Computed values

| Compound | Space group | Case | experiment | Functional | Result |
|---|---|---|---|---|---|
| D022 VNi3 | I4/mmm | - | volume = 11.14 Å³/atom (diffraction) | CHGNet 0.3.0 (machine-learned potential) | cell volume per atom 11 Å³/atom |
| HfSe2 | - | atomically thin sheet, +2.4% uniaxial strain in its plane, at right angles to a shortest lattice vector, other dimensions held | - | DFT (LDA) | EA 5.2 eV |